First-principles data

crystal & symmetry & method & result & experiment \\
\hline
ZrHfGe2O8 & I-4, No. 82 & MACE-MPA-0+D3(BJ) (machine-learned potential) & G_VRH 94.47 GPa; E_VRH 247.9 GPa; maximum zone-centre vibrational frequency of the computational cell 743.5 cm⁻¹; mixing energy relative to HfGeO4 and ZrGeO4 in the I41/a structure 0.835 meV per atom; νH 0.312; polycrystalline longitudinal elastic wave velocity vl 6.964 km/s & - \\
CdAuMg2 & Fm-3m, No. 225 & MACE-MPA-0 (machine-learned potential) & G_VRH 16.76 GPa; E_VRH 45.86 GPa; c11 62.77 GPa; c12 55.43 GPa; c44 39.99 GPa; νH 0.368 & - \\
C & Fd-3m & MACE-MPA-0 (machine-learned potential) & G_VRH 401.3 GPa; E_VRH 877.0 GPa; c11 738.1 GPa; c12 169.2 GPa; c44 505.3 GPa; νH 0.093 & shear modulus = 535 GPa (diamond, isotropic average), Young's modulus = 1140 GPa (single crystal, GHz ultrasonic interferometry), C11 = 1076 GPa (diamond, 300 K), C12 = 125 GPa (cubic, single crystal), C44 = 577 GPa (diamond, 293 K), Poisson's ratio = 0.07 (diamond, indenter) \\
HfNbO4 & Pc & PET-MAD-S 1.6 (machine-learned potential) & G_VRH 94.87 GPa; E_VRH 249.3 GPa; maximum zone-centre vibrational frequency of the computational cell 687.9 cm⁻¹; νH 0.314; polycrystalline longitudinal elastic wave velocity vl 6.496 km/s; aggregate shear-wave velocity VS 3.385 km/s & - \\
Mg8TeS3Se4 & R-3m, No. 166 & PET-OMAD-S (machine-learned potential) & G_VRH 41.98 GPa; E_VRH 103.4 GPa; c11 119.6 GPa; c12 35.75 GPa; c13 37.25 GPa; c33 117.1 GPa & - \\
ZnMgY4Se8 & F-43m, No. 216 & PET-OMAD-S (machine-learned potential) & G_VRH 19.18 GPa; E_VRH 51.68 GPa; maximum zone-centre vibrational frequency of the computational cell 259.0 cm⁻¹; mixing energy relative to Y2ZnSe4 and Y2MgSe4 in the Fd-3m structure 1.728 meV per atom; νH 0.347; polycrystalline longitudinal elastic wave velocity vl 4.140 km/s & - \\
In4P3Sb & I-42m & GGA-PBEsol & G_VRH 28.59 GPa; E_VRH 73.87 GPa; c11 84.50 GPa; c12 46.50 GPa; c13 46.68 GPa; c33 83.88 GPa & - \\
Cd2Zn4S3Se3 & Cm & Stillinger-Weber (force field) & G_VRH 35.13 GPa; E_VRH 90.88 GPa; maximum zone-centre vibrational frequency of the computational cell 441.1 cm⁻¹; νH 0.293; polycrystalline longitudinal elastic wave velocity vl 4.925 km/s; aggregate shear-wave velocity VS 2.663 km/s & - \\
Pb8AuLiRh2 & P422, No. 89 & PET-OMAD-S (machine-learned potential) & G_VRH 19.97 GPa; E_VRH 54.40 GPa; maximum zone-centre vibrational frequency of the computational cell 310.6 cm⁻¹; mixing energy relative to RhAuPb4 and RhLiPb4 in the I422 structure -3.204 meV per atom & - \\
InCu2ScO4 & P-3m1, No. 164 & MACE-MPA-0 (machine-learned potential) & G_VRH 36.15 GPa; E_VRH 98.79 GPa; c11 175.5 GPa; c12 71.13 GPa; c13 86.01 GPa; c33 316.2 GPa & - \\
K2Na2HCl3 & I4/mmm, No. 139 & GGA-PBEsol & G_VRH 11.96 GPa; E_VRH 30.12 GPa; maximum zone-centre vibrational frequency of the computational cell 800.5 cm⁻¹; νH 0.259; polycrystalline longitudinal elastic wave velocity vl 4.377 km/s; aggregate shear-wave velocity VS 2.496 km/s & - \\
ordered LiSe0.75S0.25 & P3m1, No. 156 & PET-OMat-S (machine-learned potential) & G_VRH 13.91 GPa; E_VRH 36.55 GPa; maximum zone-centre vibrational frequency of the computational cell 330.1 cm⁻¹; mixing energy relative to LiS and LiSe in the P63/mmc structure 8.400 meV per atom; νH 0.314; polycrystalline longitudinal elastic wave velocity vl 3.945 km/s & - \\